With Boltzmann equation in PET-MAD, on a structure that the potential relaxed and DFT didn't, we obtain for ZnIn2SnP4 (I-4) (temperature: 300) a wave-like tunneling fraction of κL at 300 K from the Boltzmann transport equation with a machine learning potential of 0.14 %, a Γ_4ph/Γ_total of heat-carrying modes (300 K, BTE, ML potential) of 20.2 %, a phonon mean free path at which the normalized cumulative κL reaches 0.5 (BTE with an MLFF, T = 300 K) of 391.3 nm, a BTE-calculated a-axis lattice thermal conductivity κL at T = 300 K using a machine learning potential (MLP) of 37.50 W/m-K, a MLIP-BTE κl ∥ b at 300 K of 37.50 W/m-K and a c-axis κ_lat at 300 K from Boltzmann transport with a machine-learned force field of 35.08 W/m-K.
With r²SCAN, we obtain for Fe3Ag3Zn2 (P4/mmm, tetragonal) (remark: the magnetic order is undecided) a magnetization M of 0.00 μB per atom.
Calculations on nitrosyl fluoroborate (Pnma, orthorhombic) with HSE06 yield a calculated smallest direct band-gap energy Eg,dir of 5.12 eV.
Calculations on SnMoO4 (P213) with HSE06 yield a calculated smallest direct band-gap energy Eg,dir of 3.96 eV.
Calculations on the (001) surface of aragonite CaCO3 (Pnma) with r²SCAN yield an E_surf of 0.65 J/m². Measurements on CaCO3 (R-3c) find a surface energy of 0.23 J/m² (single crystal, solid-vapour).
Calculations on Ti2B2C (R-3m) with r²SCAN yield a crystallographic density Dx of 4.68 g cm⁻³, a crystal binding energy relative to isolated atoms of 6.93 eV/atom and a DOS at the Fermi level of 0.105 per eV per atom.
Calculations on Na2InGaSn4 (I-42d, tetragonal) with r²SCAN yield a magnetization M of 0.00 μB per atom.
With HSE06, we obtain for Cu2B2SeS3 (C2) a calculated smallest direct band-gap energy Eg,dir of 2.56 eV and a calculated Eg^SOC of 2.56 eV.
With r2SCANh, we obtain for yttrium titanium tantalum oxide (P2/m, monoclinic) an enthalpy of formation of -3.48 eV/atom.
With r²SCAN, we obtain for KIr2As2 (I4/mmm, tetragonal) an electron-phonon resistivity at 300 K of 30.1 uOhm cm.
Calculations on RuP3 (Im-3, cubic) with r²SCAN yield an enthalpy of formation of -0.43 eV/atom.
With the Bethe-Salpeter equation for an X-ray absorption spectrum (on r2SCAN's bands), we obtain for HOF (P212121) a BSE absorption cross-section at the first F K-edge peak of 5.35 Mb.
With r²SCAN, we obtain for the (011) surface of Sr2MgTeO6 (C2/m) an E_surf of 1.38 J/m².
Calculations on NaErO2 (R-3m, rhombohedral) with r²SCAN (remark: 4f moments left out) yield a magnetization M of 0.00 μB per atom.
Calculations on Li2BiSbSe2S2 (R-3m, rhombohedral) with HSE06 yield a calculated energy band gap of 1.18 eV.
Calculations on Li3Y3Se2O12 (Ia-3d, cubic) with HSE06 yield an enthalpy of formation of -2.20 eV/atom.
Calculations on Se8S (C2) (temperature: 300) with r2SCAN+rVV10 yield a lattice thermal conductivity along the most conductive direction at 300 K (BTE, r2SCAN) of 3.20 W/m-K, a direction-averaged phonon thermal conductivity of the isotopically pure crystal at 300 K from the Boltzmann transport equation with r2SCAN of 1.61 W/m-K, a four-phonon contribution to the total scattering rate of heat-carrying phonons at 300 K (BTE, r2SCAN) of 9.0 %, a Λ at κ_cum/κL = 0.5 (r2SCAN phonon BTE, 300 K) of 12.5 nm, a lattice contribution to the thermal conductivity along a at 300 K (Boltzmann transport, r2SCAN functional) of 0.87 W/m-K and a lattice thermal conductivity along the b axis at 300 K (BTE, r2SCAN) of 0.71 W/m-K.
Calculations on Mg5In2Ga (I4/mcm, tetragonal) with r²SCAN yield a crystallographic density Dx of 3.99 g cm⁻³, an energy relative to the most stable decomposition products of 43 meV/atom, a crystal binding energy relative to isolated atoms of 2.13 eV/atom and a DOS at the Fermi level of 0.42 per eV per atom.
With strained cells' stresses (r2SCAN), we obtain for copper tantalum telluride (P-43m, cubic) (temperature: 600, bands: hse06, carriers: electrons, doping: 19) a longitudinal elastic stiffness given to AMSET of 65 GPa.
Calculations on SnC2NH8I3 (Pm, monoclinic) with HSE06 with spin-orbit coupling yield a spin splitting at the bottom of the conduction band with the HSE06 hybrid functional of 69 meV, a CBM k-linear spin-splitting strength (HSE06+SOC) of 1.52 eV Å, a relative weight of the Rashba component in the HSE06 conduction-band-edge spin texture of 48 %, a uniaxial spin fraction at the CB edge (HSE06) of 100 %, an overall proportion of CBM spin polarization along one axis from HSE06 of 73 % and a HSE06 VBM valley splitting of 0.000 meV.
With HSE06, we obtain for sphalerite (zinc(II) sulfide) (remark: without LO-TO splitting) a top zone-centre optical mode of 271 1/cm. Experimentally, it has a highest zone-centre phonon of 276.9 cm⁻¹ (inelastic neutron scattering at room temperature).
With HSE06, we obtain for LiMoOCl2F3 (C2/m, monoclinic) a calculated smallest direct band-gap energy Eg,dir of 2.59 eV.
Calculations on CaCuO2 (C2/m, monoclinic) with r2SCAN+U yield a volume of 12.1 A^3/atom.
Calculations on HfTiO4 (Pbcn) with r2SCAN with the gap of HSE06, with independent particles yield a 365 nm k value of the film of 0.00 and a film refractive index at 365 nm of 2.47.